DFT results

Calculations on Ga5NAs4 (Imm2) with r2SCAN meta-GGA yield a unit-cell parameter a of 3.852 Å, a b-axis length of 19.36 Å, a lattice parameter c of 5.375 Å, a mass per unit volume of 5.487 g cm⁻³, a ⟨dNN⟩ of 2.259 Å and a shortest interatomic distance of 1.972 Å.
Calculations on Co2Ni3Cu2 (I4mm) with SOGGA yield a density of states within about 0.2 eV of the Fermi energy of 0.869 states/eV per atom, a spin polarization P close to the Fermi level of -62.10 % and a largest local magnetic moment (spin contribution) of 1.678 Bohr magnetons.
Calculations on a neutral Zn-on-Al antisite (ZnAl) in Ag-Zn-Al compound Ag3Zn3Al (No. 176) (28-atom simulation cell, with respect to the elemental phases) with PET-OMAD-S (machine-learned potential) yield a formation energy of 0.1 eV.
Calculations on SrCa3Ge2 (Pmc21) with r2SCAN meta-GGA yield a computed band-gap energy of 0.7 eV.
With MS1, we obtain for the (010) facet of CsInBr3 (cesium indium bromide) (No. 2) (22.5-Å-thick slab) a valence band maximum below the vacuum level of 5.9 eV.
Calculations on Nb2WMoS8 (Pm) with OFR2 yield a density of states within about 0.4 eV of the Fermi energy of 0.483 states/eV per atom.
Calculations on a Si-for-Al substitution (SiAl) (next to 3 Al, 3 Co, 3 Cu and 2 Ir) in Ir-Co-Cu-Al compound IrCo2Cu2Al5 (No. 12) (substituted fraction x = 1/15) with r²SCAN+SOC yield a substitutional energy of 0.0 eV.
Calculations on MgZn3S2Se2 (P3m1) with HSE06 hybrid DFT yield a computed widest gap in the density of states around EF of 2.534 eV and a computed energy separation between the highest filled and lowest empty states of 2.534 eV.
Calculations on a neutral vacancy on the Sc sublattice (VSc) (next to 2 As and 4 Te) in Sc4AsTe4 (No. 12) (27-site supercell) with DFT-LDA yield a density of states within about 0.4 eV of the Fermi energy of 0.176 states/eV per atom.
With r²SCAN+SOC, we obtain for the Rh-Sn compound RhSn4 (No. 125) a computed band-gap energy of 0.0 eV.
Calculations on NbSnSe4 (niobium tin selenide) (No. 12) with LDA+SOC yield a density of states within about 0.2 eV of the Fermi energy of 0.449 states/eV per atom.
Calculations on the Ni-Au-Sn compound Ni2AuSn4 (No. 166) with r²SCAN+rVV10 yield an enthalpy of formation of -0.2 eV/atom.
Calculations on the Ru-Co compound Ru2Co3 (No. 71) with DFT (PBEsol) yield a bulk modulus B0 of 256 GPa.
With HSE12s, we obtain for Sr2Pb4Te3Se3 (C2/m) a computed band-gap energy of 1.5 eV.
With HSE12s, we obtain for HZn2BO4 (P21) a computed widest gap in the density of states around EF of 5.253 eV and a computed energy separation between the highest filled and lowest empty states of 5.253 eV. In the lab, HZn2BO4 (P21) shows a band gap of 5.33 eV (powder, 295 K, diffuse reflectance).
Calculations on the (11-20) facet of ordered Sc0.5In0.5N (No. 156) (3.6-Å-thick slab) with HSE06 hybrid DFT yield a computed smallest valence-to-conduction band gap at the same k-point of 2.379 eV.
With PET-OMat-S (machine-learned potential), we obtain for the Zr-Ir-Pd-Al compound ZrIrPdAl (No. 216) a mean atomic volume of 16 Å³ per atom.
Calculations on Al substituting for Ga (12-fold site) in Zr3IrGa5 (P31m) (1 in 15) with HSE06 hybrid DFT yield a substitutional energy of -0.3 eV.
With HSE06 hybrid DFT, we obtain for a neutral Sn interstitial in SnGe13 (P1) (28-atom cell, Sn-rich) (remark: doubtful: it includes the strain energy of another functional's geometry) a formation energy of 4.3 eV.
With DFT (PBEsol), we obtain for YbVO4 (I41/amd) a unit-cell parameter a of 6.995 Å and a lattice parameter c of 6.171 Å. Experimentally, it has a = 7.02, c = 6.23 Å (ZrSiO4 type).
Calculations on the (101) facet of Ti-Ir-Rh compound Ti3IrRh2 (No. 123) (8.4-Å-thick slab) with MACE-MPA-0 (machine-learned potential) yield a specific surface energy of 2.2 J m⁻².
With r2SCAN meta-GGA, we obtain for the (101) surface of Zr4IrPt (P4/mcc) (6.3 Å film) a specific surface energy of 1.8 J m⁻².
With HSE06 hybrid DFT, we obtain for Ti4VGe3 (titanium vanadium germanide) (No. 140) a density of states within about 0.4 eV of the Fermi energy of 0.491 states/eV per atom.
With HISS, we obtain for Rh6Al6SiGe2 (No. 148) a density of states within about 0.4 eV of the Fermi energy of 0.301 states/eV per atom and a formation energy referenced to the P-3m1 phases of Rh2Al2Si and Rh2Al2Ge of 0.745 meV per atom.